Calculated properties

Task: estimate the TASK result for In5AlP3As3 [P3m1].
Answer: mean electron mass 0.10 electron masses

Q: What does DFT-LDA give for NaCaInF6 [P3]?
A: The volume is 11.0 Å³ per atom.

Task: estimate the PET-OMAD-S (machine-learned potential) result for HfW [Fd-3m].
Answer: volume 17.7 Å³ per atom

Task: estimate the HSE06+D3(BJ) result for bismuth scandate (BiScO3) [R-3].
Answer: volume 13.2 Å³ per atom
Experimentally, BiScO3 (C2) has a volume of 13.73 Å³/atom (diffraction).

Q: What does PET-OMat-S (machine-learned potential) give for Sr4PtPd [C2/m]?
A: The volume is 40.0 Å³ per atom.

Task: estimate the DFT-LDA result for Sc3ZnAl2 [P4/mmm].
Answer: lowest optical phonon at the zone centre (negative if imaginary) 115.7 cm⁻¹

Task: estimate the GW (G0W0 from r2SCAN) result for Ag3NbSe2Te2 [Cmm2].
Answer: computed band gap 2.05 eV

Q: What does r2SCAN meta-GGA give for ZnCdSn3O8 [Cm]?
A: The shortest distance from Sn to its first shell of neighbours is 2.012 Å and the longest distance from Sn to its first shell of neighbours is 2.111 Å.

Q: What does r2SCAN+D3(BJ)-ATM give for Hf2TiTe6 [P-3m1] (+1% isotropic strain within the (0001) plane)?
A: The density of states within about 0.2 eV of the Fermi level is 0.273 states/eV per atom, the energy relative to the unstrained cell is 1.891 meV/atom and the mean in-plane stress, positive in tension is 0.918 GPa.

Q: What does r2SCAN+D3(BJ) give for TiNBr [R-3m] (-3% uniaxial strain along [11-20]) (remark: without LO-TO splitting)?
A: The top optical phonon is 636 cm⁻¹.

Q: What does r2SCAN meta-GGA give for Zr2VCN2 [Cm]?
A: The energy of formation is -1.00 eV per atom.

Q: What does rVV10 give for mercury(II) iodide (HgI2) [Cmc2_1]?
A: The lowest optical phonon at the zone centre (negative if imaginary) is 12.33 cm⁻¹.

Task: estimate the DFT-LDA result for Ti8In [I4/mmm].
Answer: volume 16.5 Å³ per atom

Q: What does HSE06 hybrid DFT give for Ba2FeAgO6 [Fm-3m] (remark: not the ground state)?
A: The energy of formation is -1.39 eV per atom.

Q: What does HSE06 hybrid DFT give for Sr2Pd2Mn2Si3Ge [C2] (remark: doubtful)?
A: The volume is 19.3 Å³ per atom.

Q: What does DFT (PBEsol) give for Hf3ZrC2N2 [Cmmm]?
A: The density of states within about 0.2 eV of the Fermi level is 0.231 states/eV per atom.